Computed values

bcc Nb, substitutional Zr atom, 1 in 32
functional: r²SCAN
substitution energy: 0.4 eV

Zn$_3$Cd$_2$S$_4$Te (space group Imm2)
functional: GGA-PBEsol
mean electron mass: 0.11 m_e

(001)-oriented rock-salt HfC surface, 9.2 Å film
functional: LDA
work function: 4.2 eV
experiment: HfC (Fm-3m): work function = 4.63 eV

Se (space group P3$_1$21), substitutional Cl atom, under +3% of biaxial strain in the (0001) plane, 1 in 27
functional: PBE+D3(BJ)
lattice constant a: 4.183 Å
lattice constant c: 5.025 Å
mean distance from the doped site to its 2 nearest neighbours: 2.761 Å
change in volume per atom: -0.487 %

24H-CdI$_2$ (space group P3m1), 2D sheet, 3 layers
functional: PBE0@PBE
ionization energy: 7.3 eV

GeBi$_2$Te$_4$ (space group R$\bar{3}$m), 2D sheet, 2 layers
functional: rev-vdW-DF2
ionization energy: 5.0 eV

(001)-oriented B1 RbF surface, 17.2 Å film
functional: r²SCAN
ionization energy: 6.0 eV

(010)-oriented ordered Hf$_{0.5}$Zr$_{0.5}$O$_2$ surface (space group Pc), 5.0 Å film
functional: HSE06@PBE
electron affinity: 3.2 eV

lutetium yttrium oxide (LuYO$_3$) (space group P3m1), (11$\bar{2}$0) facet, 7.2 Å film
functional: MACE-MPA-0 (machine-learned potential)
surface energy: 1.4 J/m2

cubic NbC, Sn at the Nb position, 25% Sn
functional: PBEsol+SOC
density of states within about 0.4 eV of the Fermi level: 0.440 states/eV per atom

ordered W$_{0.75}$Mo$_{0.25}$Si$_2$ (space group Cmmm)
functional: GGA-PBEsol
density of states within about 0.4 eV of the Fermi level: 0.126 states/eV per atom
shear modulus (Hill average): 197.6 GPa
Young's modulus (Hill average): 460.7 GPa
Poisson's ratio (Hill average): 0.166
longitudinal speed of sound in a polycrystal: 7.389 km/s
transverse speed of sound in a polycrystal: 4.676 km/s

MoSeTe (space group P6$_3$mc), 2D sheet, 1 layer
functional: rev-vdW-DF2
calculated band gap: 1.3 eV